DFT results

| formula | space group | system | method | volume [Å³/atom] | observed |
|---|---|---|---|---|---|
| tetragonal NiCuRu | I4mm | - | DFT-PBEsol | 12 | - |
| tetragonal FeCuCa2O4 | P4/mmm | +2.4% biaxial strain in the (001) plane | PBE+rVV10L | 13 | - |
| hexagonal Ti2Pb2P3Cl3 | P-6m2 | at 0.5 GPa | DFT-PBE | 21 | - |
| HfW2N3 | P-3m1 | - | DFT-PBE | 11 | - |
| trigonal GaIn7Al4N12 | P3m1 | - | DFT (r2SCAN) | 13 | - |
| ilmenite-type nickel titanate | - | +1.2% uniaxial strain along [1-100] | rigid-ion Morse (force field) | 10 | unstrained NiTiO3 (R-3): volume 10.11 Å³/atom (diffraction) |
| rhombohedral ordered HgSe0.5Te0.5 | R3m | +1% biaxial strain in the (10-10) plane | DFT-PBEsol | 32 | - |
| rhombohedral LaAlO3 | R-3c | +1% biaxial strain in the (11-20) plane | PET-OMat-S (machine-learned potential) | 11 | unstrained LaAlO3 (R-3c): volume 11.05 Å³/atom (diffraction) |
| monoclinic SnTi5As6 | C2/m | - | DFT (r2SCAN) | 18 | - |
| NaAg2Br2I | P3m1 | - | DFT-PBEsol | 26 | - |
| orthorhombic PtPdTe2 | Pmmm | - | DFT-PBE | 28 | - |
| YSc2BN4 | I4/mmm | - | DFT-PBEsol | 11 | - |
| trigonal ordered Ga0.5Al0.5N | P3m1 | P3m1 order with 33% unlike pairs | DFT-PBE | 11 | - |
| trigonal ordered Na0.5Li0.5HgTe | P-3m1 | - | DFT-PBE | 28 | - |
| monoclinic LaKSiS4 | P21/m | +1.2% biaxial strain in the (001) plane | vdW-DF-C09 | 25 | - |
| trigonal ordered In0.5Ga0.25Al0.25O | P-3m1 | - | SevenNet-l3i5 (machine-learned potential) | 13 | - |
| monoclinic calcium zirconate (CaZrO3) | Cm | -0.8% biaxial strain in the (010) plane | DFT (r2SCAN) | 13 | unstrained CaZrO3 (Pm-3m): volume 12.99 Å³/atom (diffraction) |
| AlZr2C MAX phase | - | - | DFT-PBEsol | 17 | - |
| SnSi5C4Ge2 | P3m1 | -1.5% uniaxial strain along [1-100] | DFT-PBE | 14 | - |
| LaNi2ZnSi | I4mm | - | DFT (r2SCAN) | 17 | - |
| cubic ordered AlSb0.75P0.25 | P-43m | +3% uniaxial strain along [111] | MACE-MPA-0 (machine-learned potential) | 28 | - |
| trirutile magnesium antimonate | - | - | MACE-MPA-0 (machine-learned potential) | 12 | volume 10.97 Å³/atom (diffraction) |
| TaNbRu6 | P4/mmm | - | PET-MAD-S 1.6 (machine-learned potential) | 15 | - |
| antiperovskite SnCa3O | Pm-3m | +2.25% uniaxial strain along [001] | RPBE+D3 | 23 | unstrained SnCa3O (Pm-3m): volume 22.59 Å³/atom (diffraction) |